Task: estimate the GGA-PBE result for La2ScAlO6 [P4/mmm] (at 3 GPa).
Answer: calculated E_g 2.9 eV

Q: What does r2SCAN+D3(BJ) give for Sb2GaP2As [P3m1, no. 156]?
A: The cell volume per atom is 29 Å^3/atom.

Task: estimate the r²SCAN result for NbRuSr2O6 [I4/m, no. 87] (biaxially strained by -0.75% in the (001) plane).
Answer: DOS within ~0.2 eV of E_F 0.283 states/eV per atom, electron spin polarization in an energy window around E_F -99.77 % and largest local magnetic moment (spin contribution) 0.619 μB

Q: What does r²SCAN give for VNbTi2N4 [C2/m, no. 12] ((100) in-plane biaxial strain of +1.6%, no out-of-plane cell relaxation)?
A: The calculated E_g is 0.0 eV.

Task: estimate the GGA-PBEsol result for MoTiHf2Si4 [Pmmm, no. 47] (P = 9 GPa) (remark: doubtful).
Answer: DOS within ~0.2 eV of E_F 0.565 states/eV per atom

Q: What does PET-OMat-S (machine-learned potential) give for AuPt7 [Fm-3m, no. 225]?
A: The polycrystalline P-wave velocity is 3.784 km/s, the transverse sound velocity v_t of the polycrystalline aggregate is 1.472 km/s and the Debye temperature Θ_D from the average sound velocity is 197.8 K.

Task: estimate the HSE result for ScGaAl2N4 [P4mm].
Answer: calculated E_g (direct) 1.928 eV

When unstrained BiFeO3 (R3c) is measured, the density is 8.4 g/cm³. When unstrained BiFeO3 (rhombohedral, R3c) is measured, a = 5.578, c = 13.862 Å (powder, XRD Rietveld).
Task: estimate the GGA-PBEsol result for bismuth ferrite [R3c, no. 161] (biaxially strained by -1% in the (0001) plane) (remark: not the ground state).
Answer: a-axis length 5.405 angstrom, lattice constant c 13.52 angstrom, volumetric mass density 9.113 g/cm^3, average nearest-neighbor distance 2.022 angstrom, shortest Bi nearest-neighbour distance 2.369 angstrom and d_max from Bi to its first coordination shell 2.426 angstrom

Experimentally, unstrained MnSi (P213) has a density of 5.9 g/cm³ (given as specific gravity).
Task: estimate the GGA-PBE result for B20 manganese monosilicide (+1% [110] uniaxial strain).
Answer: volumetric mass density 5.905 g/cm^3, average nearest-neighbor distance 2.291 angstrom, shortest Si nearest-neighbour distance 2.284 angstrom, d_max from Si to its first coordination shell 2.827 angstrom and strain averaged over the two transverse directions -0.219 %

Task: estimate the GGA-PBEsol result for BiHgTl2F6 [Fm-3m, no. 225].
Answer: cell volume per atom 21 Å^3/atom

Experiment gives WO3 (P21/c) a smallest direct gap of 3.5 eV (direct optical gap, photoelectrochemical).
Q: What does PBE0@PBE give for tetragonal tungsten trioxide [P4/ncc, no. 130]?
A: The calculated E_g (direct) is 3.011 eV.

Q: What does GGA-PBEsol give for AlIn2Sb3 [P3m1, no. 156]?
A: The bulk modulus K is 46 GPa.

Task: estimate the GGA-PBEsol result for ordered Sc0.8In0.2N [R-3m, no. 166] (biaxially strained by -1.6% in the (0001) plane).
Answer: cell volume per atom 11 Å^3/atom

Q: What does PBEsol+SOC give for TaNbRu2 [P4/mmm] (+2.25% biaxial strain in the (001) plane, other dimensions held)?
A: The DOS within ~0.2 eV of E_F is 0.936 states/eV per atom.

Task: estimate the r²SCAN result for a 2D form of GeCrTe3.
Answer: ionization potential (IP) 5.2 eV

Task: estimate the GGA-PBEsol result for Na2Pt [P63/mmc].
Answer: c44 6.00 GPa, Poisson's ratio (Voigt–Reuss–Hill average) 0.357, polycrystalline P-wave velocity 2.711 km/s, transverse sound velocity v_t of the polycrystalline aggregate 1.277 km/s and Debye temperature Θ_D from the average sound velocity 156.1 K

Task: estimate the GGA-PBE result for Ti3Nb2N5 [Immm, no. 71].
Answer: DOS within ~0.2 eV of E_F 0.449 states/eV per atom

Q: What does GGA-PBEsol give for Co2Fe2Mn [Fmmm, no. 69] (biaxially strained by +0.75% in the (001) plane)?
A: The magnetic moment is 2.0 μ_B/atom.

Q: What does r²SCAN give for ScGe2SbTe5 [P3m1]?
A: The calculated E_g is 0.4 eV.

Task: estimate the GGA-PBEsol result for AuNi4Co2Fe [Pmm2, no. 25] (lattice fixed to that of FeCo2Ni4Cu).
Answer: DOS within ~0.2 eV of E_F 0.950 states/eV per atom, electron spin polarization in an energy window around E_F -64.90 % and largest local magnetic moment (spin contribution) 2.563 μB

In the lab, Ag (Fm-3m) shows a volume of 16.87 Å³/atom (diffraction).
Q: What does GGA-PBEsol give for silver [Fm-3m, no. 225]?
A: The cell volume per atom is 17 Å^3/atom.

Measurements on unstrained TiO2 (P42/mnm) find a volume of 10.40 Å³/atom (diffraction).
Q: What does GGA-PBEsol give for alpha-PbO2-type titanium dioxide (biaxially strained by +0.5% in the (010) plane)?
A: The cell volume per atom is 10 Å^3/atom.

In the lab, unstrained LiCl (Fm-3m) shows a volume of 17.00 Å³/atom (diffraction).
Task: estimate the rSCAN result for rock-salt LiCl [Fm-3m] (+2.4% biaxial strain in the (110) plane).
Answer: cell volume per atom 17 Å^3/atom

Task: estimate the LDA result for TiSiC2 [P3m1] (-1% biaxial strain in the (0001) plane).
Answer: calculated E_g (direct) 0.975 eV

In the lab, MnSeO4 (Cmcm) shows an ordered moment of 4.76 μB (α, NiSO4 type, for Mn, 5 K, neutron diffraction).
Q: What does LDA+U give for manganese selenate [Cmcm, no. 63]?
A: The largest local magnetic moment (spin contribution) is 4.489 μB.

Experimentally, unstrained MgF2 (P42/mnm) has a volume of 10.87 Å³/atom (diffraction).
Task: estimate the LDA result for rutile magnesium fluoride (biaxially strained by -1% in the (001) plane).
Answer: cell volume per atom 11 Å^3/atom

Q: What does r²SCAN give for TaSiC2 [Pmm2, no. 25]?
A: The DOS within ~0.2 eV of E_F is 0.324 states/eV per atom.

Task: estimate the GGA-PBE result for Ba3B2As4 [P2_12_12_1, no. 19] (biaxially strained by +2% in the (010) plane).
Answer: directionally averaged hole effective mass (harmonic mean) 2.101 m₀

Q: What does GGA-PBE give for rock-salt HfN [Fm-3m] (remark: without LO-TO splitting)?
A: The highest optical phonon frequency at Γ is 497 cm⁻¹.

Q: What does r²SCAN give for ZnCd2Te3 [I-4m2, no. 119]?
A: The cell volume per atom is 33 Å^3/atom.

Q: What does HSE06@PBE give for Ge2SbAlSe5 [P3m1]?
A: The calculated E_g is 0.6 eV.

Q: What does revPBE give for Ru3NbO8 [Cmmm, no. 65] (-4.5% [100] uniaxial strain)?
A: The DOS within ~0.4 eV of E_F is 0.592 states/eV per atom, the total energy per atom referenced to zero strain is 18.79 meV per atom and the σ (uniaxial, tension positive) is -13.66 GPa.